Within r2SCAN, trigonal PaOsP (P$\bar{3}$m1, trigonal) is found to have a formation energy from the elements of -0.9 eV per atom.
Within r²SCAN+D4, PNH2Br3 (P-1) is found to have a formation energy from the elements of -0.3 eV per atom.
tetragonal silver(II) oxide (I4$_1$/a, tetragonal) was studied in r2SCAN, where its formation energy from the elements equals -0.2 eV per atom. Experiment gives Ag2O2 (P21/c) a formation enthalpy of -24.3 kJ/mol, or -0.063 eV/atom (single crystal, 298 K).
orthorhombic Fe$_2$GaB$_2$ (Cmmm, orthorhombic) was studied in r2SCAN, where its formation energy from the elements equals -0.1 eV per atom.
tetragonal thallium(III) fluoride (I4/mcm, tetragonal) was studied in r2SCAN, where its formation energy from the elements equals -1.9 eV per atom. As measured, TlF3 (orthorhombic, Pnma) has a formation enthalpy of -573 kJ/mol, or -1.48 eV/atom.
NiP2 (Pnnm) was studied in PBE, where its formation energy from the elements equals -0.4 eV per atom. In experiments on NiP2 (C2/c), the formation enthalpy is -129 kJ/mol (powder, thermochemical tables).
Within r²SCAN+U, orthorhombic Sr$_3$Ni$_2$O$_5$ (Immm, orthorhombic) is found to have a formation energy from the elements of -2.2 eV per atom.
TiCd (P4/nmm) was studied in r2SCAN, where its formation energy from the elements equals -0.1 eV per atom.
SrEuH4 (P21/m) was studied in r²SCAN+rVV10, where its formation energy from the elements equals -0.7 eV per atom.
orthorhombic CaLu$_2$MgO$_5$ (Cmcm, orthorhombic) was studied in PBE, where its formation energy from the elements equals -3.1 eV per atom.
Within r²SCAN+U, Sr3YbNiO6 (C2/c) is found to have a formation energy from the elements of -2.8 eV per atom.
Within r2SCAN, monoclinic CZTS (Pm, monoclinic) is found to have a formation energy from the elements of -0.5 eV per atom. Experiment gives Cu2ZnSnS4 (I-4) a formation enthalpy of -468 kJ/mol (at 298 K, by reaction calorimetry from simple sulphides).
orthorhombic CaFe$_6$P$_4$ (Amm2, orthorhombic) was studied in r2SCAN, where its formation energy from the elements equals -0.4 eV per atom.
Within r²SCAN+U, orthorhombic barium monoferrite (Ima2, orthorhombic) is found to have a formation energy from the elements of -2.2 eV per atom.
monoclinic CrOsBr$_8$ (C2, monoclinic) was studied in r²SCAN+rVV10, where its formation energy from the elements equals -0.5 eV per atom.
Li3BeF5 (P-421m) was studied in r2SCAN, where its formation energy from the elements equals -3.3 eV per atom.